formula  symmetry  method  result  lab value
M-type gadolinium tantalate  -  PBEsol+SOC  magnetic moment per atom 1.16 Bohr magnetons per atom  saturation moment per atom 1.147 μB (powder, saturating magnetisation at 2 K and 9 T)
Bi4Se7S  Cm  r2SCAN+D3(BJ)  hole effective mass (harmonic mean over directions) 0.258 m0  -